Simulation summary

We ran HSE06 on triclinic Ca11Pd2Ge17O48 [#1] and found that its calculated E_gap is 3.5 eV.
When monoclinic Sc3SbS6 [#12] is calculated with r²SCAN+rVV10, the bulk modulus B_0 is 57 GPa.
We ran r²SCAN+rVV10 on hexagonal BaHfN2 [#194] and found that its calculated E_gap is 0.1 eV. Measurements on BaHfN2 (P4/nmm) find a band gap of 2.17 eV (polycrystal, optical absorption edge).
When orthorhombic Ta2FeCoSiSb [#31] is calculated with HSE06, the calculated E_gap is 1.7 eV.